crystal  symmetry  system  theory  atomic volume [Å³/atom]  lab value
Al2PAs  R3m, #160  -1.2% biaxial strain in the (0001) plane  GFN1-xTB (tight binding)  21.1  -
Al3AsSb2  Imm2  -  DFT-r2SCAN  27.2  -
YNi4B  P6/mmm, #191  +2.4% biaxial strain in the (10-10) plane  PET-OMAD-S (machine-learned potential)  12.3  -
Ba6ZrSnO2  P4/mmm, #123  -  DFT (LDA)  30.8  -
NbSi2CGe2  Imm2, #44  -  DFT-PBEsol  17.5  -
TaVS5  Cmmm, #65  -  DFT-r2SCAN  31.6  -
wurtzite mercury telluride  -  started as wurtzite  optB88-vdW  36.6  HgTe (F-43m): volume = 33.85 Å³/atom (diffraction)
MoP (molybdenum phosphide)  P-6m2, #187  +1.6% uniaxial strain along [0001]  PET-OMAD-S (machine-learned potential)  14.1  unstrained MoP (P-6m2): volume = 14.35 Å³/atom (diffraction)
GeSi7  R3, #146  -  DFT-PBEsol  18.3  -
Mg4Zn3O7  Cm, #8  -  rigid-ion Morse (force field)  9.3  -
TiTa6  R-3  +0.75% biaxial strain in the (0001) plane  PET-OMat-S (machine-learned potential)  18.2  -
1T-hafnium diselenide  P-3m1, #164  -0.5% biaxial strain in the (0001) plane  PBE+D3(BJ)  24.0  -
PtAl  P-6m2, #187  -  DFT-PBE  15.3  -
LiAg2Cd  Fm-3m, #225  -  DFT-r2SCAN  17.5  -
LiC  Immm, #71  +1.5% uniaxial strain along [001]  PET-MAD-S 1.6 (machine-learned potential)  11.9  unstrained LiC (Immm): volume = 11.99 Å³/atom (diffraction)
Ga3NSb2  Imm2, #44  -  MACE-MPA-0 (machine-learned potential)  22.6  -
NbO2 (niobium dioxide)  I41/amd, #141  +3% biaxial strain in the (001) plane  DFT-PBE  12.7  unstrained NbO2 (I41/a): volume = 11.68 Å³/atom (diffraction)
K2PtC2  P-3m1  -  PET-MAD-S 1.6 (machine-learned potential)  23.5  -
Ti2ZrMoSi4  Pm  +1.2% uniaxial strain along [100]  DFT-PBE  15.5  -
hexagonal hafnium diboride  -  +0.8% uniaxial strain along [0001]  DFT (LDA)  9.6  unstrained HfB2 (P6/mmm): volume = 9.90 Å³/atom (diffraction)
Ta3SnSe6  P63/mcm  -  DFT-PBEsol  23.3  -
ScGe (scandium monogermanide)  Cmcm, #63  +1% biaxial strain in the (100) plane  DFT-PBEsol  18.8  -
fcc platinum  -  -  MACE-MPA-0 (machine-learned potential)  15.7  volume = 15.08 Å³/atom (diffraction)
Ge3Si3N8  C2, #5  -  DFT-PBEsol  10.4  -